Computed values

Q: What does r2SCAN+rVV10 give for Gd3Au3Bi4 (I-43d)?
A: The calculated E_gap is 0.5 eV.

Task: estimate the r2SCAN meta-GGA result for tetragonal CoNiBe2 (P4/mmm).
Answer: calculated E_gap 0.0 eV

Task: estimate the DFT (PBE) result for Al2B2P2O11 (Cm).
Answer: calculated E_gap 5.8 eV

Task: estimate the HSE06 hybrid DFT result for orthorhombic PbCl2.
Answer: calculated E_gap 4.8 eV
As measured, PbCl2 (Pnma) has a band gap of 4.86 eV (probably a direct gap, at an unstated temperature, from optical spectra, on microcrystals embedded in NaCl).

Q: What does an optimally tuned hybrid with spin-orbit coupling give for tetragonal MgIn2S4 (I-4)?
A: The calculated E_gap is 3.7 eV.

Q: What does DFT (PBE) give for hexagonal LaNi4B (P6/mmm)?
A: The calculated E_gap is 0.0 eV.

Task: estimate the HSE06 hybrid DFT result for monoclinic BiBO2F2 (P2_1).
Answer: calculated E_gap 5.4 eV

Q: What does r2SCAN meta-GGA give for CaAu2 (Fddd) (no spin)?
A: The calculated E_gap is 0.0 eV.

Q: What does r2SCAN meta-GGA give for sperrylite (PtAs2)?
A: The calculated E_gap is 0.4 eV.
When it is measured, the band gap is 0.8 eV (polycrystal, thermal gap, approximate, sintered sample, from 700-1000 K data, resistivity vs temperature).

Q: What does r2SCAN meta-GGA give for hexagonal Tb2O3 (P6_322) (remark: 4f levels left out)?
A: The calculated E_gap is 3.2 eV.
As measured, Tb2O3 (Ia-3) has a band gap of 3.8 eV (optical edge).

Q: What does r2SCAN+U give for orthorhombic Mn2FeCl6 (P2_12_12)?
A: The calculated E_gap is 3.1 eV.

Task: estimate the HSE06 hybrid DFT result for rhombohedral RbScSe2 (R-3m).
Answer: calculated E_gap 2.3 eV